DFT results

DFT-LDA run on TaVSe5 (I4mm) (remark: doubtful) finished: maximum spin magnetic moment on a single atom = 0.000 μ_B
r2SCAN meta-GGA run on Ca3Ni2O5 (Cm) finished: maximum spin magnetic moment on a single atom = 1.600 μ_B
PBE+U run on Gd2Ni4Si5 (Cmcm) finished: maximum spin magnetic moment on a single atom = 6.990 μ_B
PBE+U run on Cs2VF6 (Cmcm) finished: maximum spin magnetic moment on a single atom = 0.980 μ_B
DFT (PBE) run on Mg6Ni16As7 (Fm-3m) finished: maximum spin magnetic moment on a single atom = 0.000 μ_B
r2SCAN meta-GGA run on AgPtMnF6 (Cc) finished: maximum spin magnetic moment on a single atom = 4.490 μ_B
PBE+U run on KNaMn2O3 (P212121) finished: maximum spin magnetic moment on a single atom = 4.510 μ_B
DFT (PBEsol) run on NaLaMn2O6 (P4/mmm), under uniaxial strain of -0.8% in the [110] direction (remark: not the ground state) finished: maximum spin magnetic moment on a single atom = 2.623 μ_B, elastic strain energy = 0.634 meV/atom, uniaxial tensile stress (negative in compression) = -2.181 GPa
r2SCAN meta-GGA run on NaLiFe2F6 (Amm2), ferromagnetic finished: maximum spin magnetic moment on a single atom = 3.629 μ_B
r2SCAN meta-GGA run on TlFeSn2O6 (P4mm) finished: maximum spin magnetic moment on a single atom = 3.820 μ_B
PBE+U run on Rb2VW3O12 (Cm) finished: maximum spin magnetic moment on a single atom = 0.980 μ_B
SCAN run on La2FeAlO6 (C2/m) finished: maximum spin magnetic moment on a single atom = 4.114 μ_B
DFT (PBE) run on Pt11Ni2In9 (C2/m) finished: maximum spin magnetic moment on a single atom = 0.000 μ_B
DFT (PBEsol) run on CeLaZn4 (Imm2), under biaxial strain of +1.5% in the (001) plane, other dimensions fixed finished: maximum spin magnetic moment on a single atom = 0.433 μ_B, elastic strain energy = 4.414 meV/atom, mean in-plane stress σ_∥ (positive = tensile) = 2.119 GPa
HSE06 hybrid DFT run on strontium manganese trioxide (SrMnO3) (P63/mmc) finished: maximum spin magnetic moment on a single atom = 2.960 μ_B [experiment: SrMnO3 (cubic perovskite, Pm-3m): ordered moment 2.6 μB (for Mn)]
r2SCAN meta-GGA run on Cu3Cr2NiO6 (C2/m) finished: maximum spin magnetic moment on a single atom = 2.850 μ_B
DFT (PBE) run on CuAlCr4S8 (F-43m), -0.75% biaxial strain in the (001) plane finished: maximum spin magnetic moment on a single atom = 2.656 μ_B, elastic strain energy = 0.910 meV/atom, mean in-plane stress σ_∥ (positive = tensile) = -1.100 GPa [experiment: unstrained CuAlCr4S8 (F-43m): ordered moment 2.2 μB (for Cr, 2 K, powder neutron diffraction)]
r2SCAN meta-GGA run on LiPdFeF6 (P-31c) finished: maximum spin magnetic moment on a single atom = 4.230 μ_B
r2SCAN meta-GGA run on BaCoC2O6 (C2/m) finished: maximum spin magnetic moment on a single atom = 2.720 μ_B
DFT (PBEsol) run on TaCrN2 (P3m1), AFM, alternating (10-11) planes (remark: doubtful) finished: maximum spin magnetic moment on a single atom = 0.000 μ_B
DFT (PBE) run on Ca2TiMoO6 (I4/m), at the lattice parameters of Sr2TiMoO6 (remark: doubtful) finished: maximum spin magnetic moment on a single atom = 0.463 μ_B
r2SCAN meta-GGA run on BaIn2V4O12 (I-4) finished: maximum spin magnetic moment on a single atom = 0.000 μ_B
rev-vdW-DF2 run on TiMo2ReS8 (P3m1) finished: maximum spin magnetic moment on a single atom = 0.438 μ_B
DFT-LDA run on CaFe2ZrO6 (R3) finished: maximum spin magnetic moment on a single atom = 3.582 μ_B
PBE+U run on LaCrTeO6 (P-31c) finished: maximum spin magnetic moment on a single atom = 2.920 μ_B
PBE+U run on Cu2CrNb2O8 (C2/c) finished: maximum spin magnetic moment on a single atom = 2.940 μ_B
DFT (PBEsol) run on Cs6CoZnCl10 (I-42m), -2.4% uniaxial strain along [110], other dimensions held finished: maximum spin magnetic moment on a single atom = 2.377 μ_B, elastic strain energy = 1.795 meV/atom, uniaxial tensile stress (negative in compression) = -0.617 GPa
MS2 run on Mg4MnO5 (R-3m), under uniaxial strain of +1.6% in the [0001] direction finished: maximum spin magnetic moment on a single atom = 4.484 μ_B
r²SCAN0 run on CrF2 (P21/c), +2.4% biaxial strain in the (100) plane finished: maximum spin magnetic moment on a single atom = 3.791 μ_B [experiment: CrF2 (P21/c): ordered moment 3.6 μB (for Cr, give or take 0.2, at 1.9 K, by neutron diffraction, on a powder)]
PBE+U run on Ba3CdV2O9 (P-3m1) finished: maximum spin magnetic moment on a single atom = 0.000 μ_B
SCAN run on Na2CuF4 (P21/c), under uniaxial strain of +3% in the [010] direction finished: maximum spin magnetic moment on a single atom = 0.777 μ_B
DFT (PBEsol) run on MgNiCr4O8 (F-43m), under biaxial strain of +3.6% in the (111) plane (remark: doubtful: a reported test of magnetic order or of stability may not show what is said of it) finished: maximum spin magnetic moment on a single atom = 2.357 μ_B